DFT results

HSEsol gives Y$_2$ZrO$_5$ (P2$_1$/c, monoclinic) an average volume per atom of 13.0 A^3/atom. r2SCAN predicts that RuSb (Pnma, orthorhombic) has an average volume per atom of 18.5 A^3/atom. In experiments on RuSb (Pnma), the volume is 18.15 Å³/atom (diffraction).